When Mg2ZnS3 (Cmc2_1, No. 36) (temperature: 300) is calculated with r²SCAN, the c-axis lattice thermal conductivity at 300 K from the Boltzmann transport equation with r2SCAN is 15.87 W/m·K.
We ran r2SCAN+rVV10 on MgBe2Te3 (Cc) (temperature: 300, grain: 1) and found that its c-axis lattice thermal conductivity at 300 K from the Boltzmann transport equation with r2SCAN is 15.77 W/m·K.
When Mo2TeSe3 (Pbcm, No. 57) (temperature: 300) is calculated with r2SCAN+rVV10, the c-axis lattice thermal conductivity at 300 K from the Boltzmann transport equation with r2SCAN is 29.61 W/m·K.
We ran r²SCAN on Ag2ZnIn2S5 (C222_1, No. 20) (temperature: 300) and found that its c-axis lattice thermal conductivity at 300 K from the Boltzmann transport equation with r2SCAN is 1.10 W/m·K.
We ran r2SCAN+rVV10 on CuCd2AlTe4 (I-4, No. 82) (temperature: 300) and found that its c-axis lattice thermal conductivity at 300 K from the Boltzmann transport equation with r2SCAN is 4.27 W/m·K.
When MgInAlS4 (P4122) (temperature: 300) is calculated with r2SCAN+rVV10, the c-axis lattice thermal conductivity at 300 K from the Boltzmann transport equation with r2SCAN is 6.57 W/m·K.
When chalcopyrite MgSnP2 (temperature: 300) is calculated with r2SCAN+rVV10, the c-axis lattice thermal conductivity at 300 K from the Boltzmann transport equation with r2SCAN is 20.40 W/m·K.
When AgMgInSe3 (C222_1, No. 20) (temperature: 300) is calculated with r²SCAN, the c-axis lattice thermal conductivity at 300 K from the Boltzmann transport equation with r2SCAN is 1.41 W/m·K and the r2SCAN isotope effect P = (κ_pure − κ_nat)/κ_nat on the lattice thermal conductivity at 300 K is 1.28 %.
We ran r²SCAN on Ag2MgGeS4 (Pc, No. 7) (temperature: 300) and found that its c-axis lattice thermal conductivity at 300 K from the Boltzmann transport equation with r2SCAN is 0.63 W/m·K.
When Li2MgCdP2 (I-42d, No. 122) (temperature: 300) is calculated with r²SCAN, the c-axis lattice thermal conductivity at 300 K from the Boltzmann transport equation with r2SCAN is 2.92 W/m·K.
When AgZnInTe3 (Cc, No. 9) (temperature: 300) is calculated with r2SCAN+rVV10, the c-axis lattice thermal conductivity at 300 K from the Boltzmann transport equation with r2SCAN is 2.06 W/m·K.
We ran r²SCAN on half-Heusler TaCoSn (temperature: 300) and found that its c-axis lattice thermal conductivity at 300 K from the Boltzmann transport equation with r2SCAN is 23.20 W/m·K. As measured, TaCoSn (F-43m) has a thermal conductivity of 5.7 W/(m K) (300 K, less the electrons' part).